Computed values

We ran DFT (PBEsol) on NbVInC (P-3m1) and found that its volume per atom is 14.3 Å3/atom.
We ran HSE06+D3 on SiCl4 (I-43m) (P = 0.5 GPa) and found that its volume per atom is 32.7 Å3/atom.
When In4AlN4Sb (R3m) (-2% (0001) biaxial strain) is calculated with DFT (r2SCAN), the volume per atom is 17.2 Å3/atom.
When ZrGeO4 (I41/amd) is calculated with DFT (r2SCAN), the volume per atom is 11.8 Å3/atom. In the lab, ZrGeO4 (I41/a) shows a volume of 10.41 Å³/atom (diffraction).
We ran PET-OMat-S (machine-learned potential) on GdNbO4 (C2/c) (+1% uniaxial strain along [010]) and found that its volume per atom is 13.2 Å3/atom.
We ran PET-OMat-S (machine-learned potential) on Cs4AuH3 (Fmmm) (Fmm2 ordering) and found that its volume per atom is 38.4 Å3/atom.
When Ag2AlGaO4 (R-3m) is calculated with MACE-MPA-0+D3(BJ) (machine-learned potential), the volume per atom is 11.7 Å3/atom.
We ran hybrid DFT (HSE06) on KGe6 (Cmcm) and found that its volume per atom is 23.2 Å3/atom.